ordered In0.5Ga0.5P0.5Sb0.5 in P3m1, No. 156, under biaxial strain of +2.4% in the (0001) plane; PBE; a-axis length 4.393 angstrom; c lattice constant 7.000 angstrom; volumetric mass density 4.788 g/cm^3; avg. NN distance rNN 2.543 angstrom; minimum distance from Sb to its nearest neighbors 2.698 angstrom; maximum distance from Sb to its first-shell neighbors 2.875 angstrom
PbSn3O4 in Cm, No. 8, pressurized to 1 GPa; rev-vdW-DF2; a-axis length 5.051 angstrom; b 4.705 angstrom; c lattice constant 11.83 angstrom; volumetric mass density 7.410 g/cm^3; avg. NN distance rNN 2.167 angstrom; minimum distance from Sn to its nearest neighbors 2.119 angstrom
MoSSe in P-6m2, No. 187, ε_[0001] = +1%, uniaxial; PBE+D3(BJ); a-axis length 3.208 angstrom; c lattice constant 12.51 angstrom; volumetric mass density 6.165 g/cm^3; avg. NN distance rNN 2.464 angstrom; minimum distance from S to its nearest neighbors 2.414 angstrom; maximum distance from S to its first-shell neighbors 2.414 angstrom
Ba2CuSe3 in P-6, No. 174, pressurized to 1.5 GPa; r²SCAN; a-axis length 7.438 angstrom; c lattice constant 4.687 angstrom; volumetric mass density 4.252 g/cm^3; avg. NN distance rNN 2.573 angstrom; minimum distance from Ba to its nearest neighbors 3.066 angstrom; maximum distance from Ba to its first-shell neighbors 3.215 angstrom
Ga2B4N5As in P3m1; PBE+D3(BJ); a-axis length 2.584 angstrom; c lattice constant 22.39 angstrom; volumetric mass density 4.203 g/cm^3; avg. NN distance rNN 1.720 angstrom; minimum distance from B to its nearest neighbors 1.492 angstrom; maximum distance from B to its first-shell neighbors 1.574 angstrom
YTaO4 in P-4m2, No. 115; PBEsol; a-axis length 3.556 angstrom; c lattice constant 5.335 angstrom; volumetric mass density 8.217 g/cm^3; avg. NN distance rNN 2.097 angstrom; minimum distance from Ta to its nearest neighbors 2.022 angstrom; maximum distance from Ta to its first-shell neighbors 2.275 angstrom [lab value: YTaO4 (phase not stated): density = 7.5 g/cm³ (Nb-activated phosphor)]
CoNiGeSi in Pmm2, No. 25, ε_[100] = -1.5%, uniaxial; PBEsol; a-axis length 2.886 angstrom; b 3.402 angstrom; c lattice constant 14.39 angstrom; volumetric mass density 7.695 g/cm^3; avg. NN distance rNN 2.344 angstrom; minimum distance from Ge to its nearest neighbors 2.377 angstrom
perovskite BaZrS3 in Pnma, -4.5% biaxial strain in the (010) plane; PBE; a-axis length 6.845 angstrom; b 10.51 angstrom; c lattice constant 6.711 angstrom; volumetric mass density 4.469 g/cm^3; avg. NN distance rNN 2.641 angstrom; minimum distance from Ba to its nearest neighbors 3.117 angstrom [lab value: BaZrS3 (Pnma): a = 7.06, b = 9.981, c = 7.025 Å (on the paper's own axes)]
Sr2H3NO6 in P-62m; r²SCAN; a-axis length 6.597 angstrom; c lattice constant 3.555 angstrom; volumetric mass density 3.572 g/cm^3; avg. NN distance rNN 1.336 angstrom [lab value: a = 6.604, c = 3.558 Å (single crystal, single-crystal X-ray diffraction)]
TaW2ReS8 in P2/m, No. 10; r2SCAN+D3(BJ); a-axis length 5.601 angstrom; b 3.237 angstrom; c lattice constant 12.18 angstrom; volumetric mass density 7.542 g/cm^3; avg. NN distance rNN 2.417 angstrom; cell angle beta (conventional cell) 98.63 degrees
ZrNb3Al2C2 in P3m1, No. 156; r²SCAN; a-axis length 3.147 angstrom; c lattice constant 14.12 angstrom; volumetric mass density 6.139 g/cm^3; avg. NN distance rNN 2.371 angstrom; minimum distance from Al to its nearest neighbors 2.868 angstrom; maximum distance from Al to its first-shell neighbors 3.147 angstrom
WSTe in P-6m2, No. 187, pressurized to 3 GPa; PBE+D3(BJ); a-axis length 3.276 angstrom; c lattice constant 12.59 angstrom; volumetric mass density 9.753 g/cm^3; avg. NN distance rNN 2.558 angstrom; minimum distance from Te to its nearest neighbors 2.685 angstrom; maximum distance from Te to its first-shell neighbors 2.685 angstrom
Mg6MnNiO8 in P4/mmm, No. 123; PBE+U; a-axis length 4.282 angstrom; c lattice constant 8.561 angstrom
Ag in R-3m, No. 166, pressurized to 8 GPa; r²SCAN; a-axis length 2.847 angstrom; c lattice constant 20.86 angstrom; volumetric mass density 11.01 g/cm^3; avg. NN distance rNN 2.841 angstrom; minimum distance from Ag to its nearest neighbors 2.841 angstrom; maximum distance from Ag to its first-shell neighbors 2.847 angstrom [lab value: Ag (cubic close-packed, Fm-3m) at ambient pressure: density = 10.5 g/cm³]
alumotantite (AlTaO4), under biaxial strain of -0.5% in the (001) plane; PBEsol; a-axis length 4.452 angstrom; b 11.24 angstrom; c lattice constant 4.788 angstrom; volumetric mass density 7.538 g/cm^3; avg. NN distance rNN 1.889 angstrom; minimum distance from Al to its nearest neighbors 1.878 angstrom [lab value: AlTaO4 (Pbcn): a = 4.473, b = 11.308, c = 4.775 Å (diffraction, on the paper's own axes); unstrained AlTaO4 (alumotantite, Pbcn): density = 7.47 g/cm³]
ordered In0.4Ga0.4Al0.2P in Cm, No. 8, under biaxial strain of -1% in the (010) plane; PBEsol; a-axis length 13.04 angstrom; b 3.993 angstrom; c lattice constant 9.628 angstrom; volumetric mass density 4.191 g/cm^3; avg. NN distance rNN 2.376 angstrom; minimum distance from P to its nearest neighbors 2.329 angstrom
1T-SnSe2 in P-3m1, No. 164, pressurized to 4 GPa; PBE+D3(BJ); a-axis length 3.781 angstrom; c lattice constant 5.641 angstrom; volumetric mass density 6.576 g/cm^3; avg. NN distance rNN 2.699 angstrom; minimum distance from Se to its nearest neighbors 2.699 angstrom; maximum distance from Se to its first-shell neighbors 2.699 angstrom [lab value: SnSe2 (P-3m1) at ambient pressure: a = 3.81, c = 6.14 Å (single crystal); SnSe2 (trigonal, P-3m1) at ambient pressure: density = 6.01 g/cm³]
PdCo5 in P-6m2, -1.2% biaxial strain in the (11-20) plane; PBE; a-axis length 2.554 angstrom; c lattice constant 12.15 angstrom; volumetric mass density 9.591 g/cm^3; avg. NN distance rNN 2.451 angstrom; minimum distance from Pd to its nearest neighbors 2.554 angstrom; maximum distance from Pd to its first-shell neighbors 2.649 angstrom
ordered ZnS0.2Se0.6Te0.2 in Imm2, No. 44, under biaxial strain of -1.6% in the (001) plane; PBE; a-axis length 4.019 angstrom; b 4.020 angstrom; c lattice constant 29.24 angstrom; volumetric mass density 5.086 g/cm^3; avg. NN distance rNN 2.465 angstrom; minimum distance from Se to its nearest neighbors 2.474 angstrom
HfTiBN in R3m, No. 160, under biaxial strain of +1% in the (0001) plane; PBE; a-axis length 3.222 angstrom; c lattice constant 15.81 angstrom; volumetric mass density 8.801 g/cm^3; avg. NN distance rNN 2.252 angstrom; minimum distance from Ti to its nearest neighbors 2.242 angstrom; maximum distance from Ti to its first-shell neighbors 2.254 angstrom
CoAuSi4 in R-3m, No. 166, under biaxial strain of +0.8% in the (10-10) plane; PBE; a-axis length 3.896 angstrom; c lattice constant 21.02 angstrom; volumetric mass density 6.586 g/cm^3; avg. NN distance rNN 2.360 angstrom; minimum distance from Co to its nearest neighbors 2.290 angstrom; maximum distance from Co to its first-shell neighbors 2.379 angstrom
SnGeSi in Cm, No. 8; PBE; a-axis length 15.67 angstrom; b 4.166 angstrom; c lattice constant 10.08 angstrom; volumetric mass density 4.605 g/cm^3; avg. NN distance rNN 2.516 angstrom; cell angle beta (conventional cell) 105.8 degrees
brookite TiO2; PBEsol; a-axis length 5.126 angstrom; b 9.174 angstrom; c lattice constant 5.444 angstrom; volumetric mass density 4.145 g/cm^3; avg. NN distance rNN 1.879 angstrom; minimum distance from O to its nearest neighbors 1.860 angstrom [lab value: a = 5.138 Å (single crystal, 298 K, single-crystal X-ray diffraction, on the paper's own axes), density = 4.17 g/cm³ (brookite, given as relative density)]
SnWO5 in Cm, No. 8, under biaxial strain of +0.75% in the (001) plane; r²SCAN; a-axis length 12.62 angstrom; b 7.213 angstrom; c lattice constant 7.124 angstrom; volumetric mass density 7.046 g/cm^3; avg. NN distance rNN 1.906 angstrom; minimum distance from Sn to its nearest neighbors 1.912 angstrom
LiHV2O6 in R3, at 1.5 GPa; PBEsol; a-axis length 4.655 angstrom; c lattice constant 13.52 angstrom; volumetric mass density 4.042 g/cm^3; avg. NN distance rNN 1.639 angstrom; mean distance between the V site and its first-shell neighbors 1.826 angstrom
hcp Y in P63/mmc, No. 194, pressurized to 6 GPa; PBEsol; a-axis length 3.439 angstrom; c lattice constant 5.403 angstrom; volumetric mass density 5.335 g/cm^3; avg. NN distance rNN 3.353 angstrom; minimum distance from Y to its nearest neighbors 3.353 angstrom; maximum distance from Y to its first-shell neighbors 3.439 angstrom [lab value: Y (P63/mmc) at ambient pressure: density = 4.47 g/cm³; Y (α, P63/mmc) at ambient pressure: a = 3.648, c = 5.732 Å (298 K)]
ordered CaSn0.5Ge0.5F4 in P4mm, No. 99, pressurized to 1 GPa; r2SCAN+rVV10; a-axis length 4.103 angstrom; c lattice constant 9.550 angstrom; volumetric mass density 4.375 g/cm^3; avg. NN distance rNN 2.150 angstrom; minimum distance from Sn to its nearest neighbors 2.105 angstrom; maximum distance from Sn to its first-shell neighbors 2.197 angstrom
TiNbCN in Cm, No. 8; r²SCAN; a-axis length 13.50 angstrom; b 3.083 angstrom; c lattice constant 6.191 angstrom; volumetric mass density 6.632 g/cm^3; avg. NN distance rNN 2.152 angstrom; cell angle beta (conventional cell) 103.5 degrees
K2CuMn3F12 in R-3m, No. 166; PBE+U; a-axis length 7.639 angstrom; c lattice constant 17.70 angstrom
Pd6Ge2Si in P-6, No. 174, under biaxial strain of -2.4% in the (0001) plane; r²SCAN; a-axis length 6.447 angstrom; c lattice constant 3.677 angstrom; volumetric mass density 10.19 g/cm^3; avg. NN distance rNN 2.471 angstrom; minimum distance from Si to its nearest neighbors 2.409 angstrom; maximum distance from Si to its first-shell neighbors 2.583 angstrom
TaMoN2 in P-6m2, No. 187; PBE; a-axis length 2.915 angstrom; c lattice constant 11.38 angstrom; volumetric mass density 12.09 g/cm^3; avg. NN distance rNN 2.197 angstrom; minimum distance from Ta to its nearest neighbors 2.209 angstrom; maximum distance from Ta to its first-shell neighbors 2.234 angstrom
Pb2SiSe4 in P21/c, No. 14, under biaxial strain of -0.75% in the (001) plane; PBEsol; a-axis length 8.397 angstrom; b 7.082 angstrom; c lattice constant 13.67 angstrom; volumetric mass density 6.505 g/cm^3; avg. NN distance rNN 2.469 angstrom; minimum distance from Se to its nearest neighbors 2.279 angstrom [lab value: Pb2SiSe4 (P21/c): a = 8.567, b = 7.074, c = 13.616 Å (diffraction, on the paper's own axes)]